Computed values

VRh3 [Pm-3m] was studied in WC, where its computed energy band gap equals 0.0 eV.
Within r²SCAN-L, CrF3 [Pm-3m] is found to have a density of states N(E) averaged over approximately EF ± 0.2 eV of 0.734 states/eV per atom, an average band velocity magnitude at EF of 1.836 10⁵ m/s, a spin polarization near EF of 90.70 % and a largest on-site spin moment of 3.195 μ_B. Experiment gives CrF3 (R-3c) an ordered moment of 3 μB (for Cr, 4.2 K).
Ga2B2P3Sb [R3m] (+3% biaxial strain in the (0001) plane) was studied in r2SCAN, where its direction-averaged hole mass mh (harmonic mean) equals 0.210 m₀, its total energy per atom referenced to zero strain equals 21.68 meV/atom and its ⟨σ∥⟩ (tension positive) equals 6.300 GPa.
Within SCAN, Ga2In2NAs3 [P3m1] is found to have a computed energy band gap of 0.0 eV.
Within HSE06+D3(BJ), C16H12N2O8PtS4 [P-1] (remark: doubtful: the cell isn't fully relaxed) is found to have a volume of 11 Å^3/atom. Measurements on C16H12N2O8PtS4 (P-1) find a volume of 11.49 Å³/atom (173 K, diffraction).
Within LDA, intermetallic Ti3Co2Au3 [P-62m] is found to have a density of states N(E) averaged over approximately EF ± 0.2 eV of 0.732 states/eV per atom.
Within LDA, CuHgInTe3 [Cm] (remark: without LO-TO splitting) is found to have a top zone-centre optical mode of 194 1/cm.
Within PET-OMat-S (machine-learned potential), intermetallic AlIr2Cu21 [P2/m] is found to have a volume of 12 Å^3/atom.
Within CAM-B3LYP, rhombohedral lanthanum aluminum oxide is found to have a computed lowest direct band-gap energy E_dir of 8.862 eV. Experiment gives it a band gap of 5.6 eV (single crystal, optical measurement).
Ca3Al3Si2TaO14 [P321] was studied in PBEsol, where its Voigt–Reuss–Hill shear modulus equals 44.96 GPa, its polycrystalline Young's modulus (Hill) equals 118.7 GPa, its stiffness matrix element C11 equals 151.5 GPa, its stiffness matrix element C12 equals 76.56 GPa and its stiffness matrix element C13 equals 78.97 GPa.
Within LDA, KRhF6 [R-3] is found to have a computed energy band gap of 0.0 eV.
Within PBEsol, intermetallic MnCo2Pt5Ni2 [P2/m] (remark: without LO-TO splitting) is found to have a top zone-centre optical mode of 259 1/cm.
Sn5STe4 [Imm2] (+1.5% biaxial strain in the (100) plane) was studied in N12, where its total energy per atom referenced to zero strain equals 2.428 meV/atom and its ⟨σ∥⟩ (tension positive) equals 0.879 GPa.
Within MACE-MPA-0 (machine-learned potential), PtTaF6 (platinum tantalum fluoride) [Fm-3m] is found to have a lowest zone-center optical phonon frequency (negative if imaginary) of -60.95 1/cm.
CaMnRuSi2 (calcium manganese ruthenium silicide) [I-4m2] (↑↑↓) was studied in r2SCAN (remark: doubtful), where its relative total energy (ferromagnetic start = 0) equals 139.4 meV per Mn atom.
Within PBEsol, ZrMnGaC (zirconium manganese gallium carbide) [P-6m2] is found to have a formation energy from the elements of -0.4 eV per atom.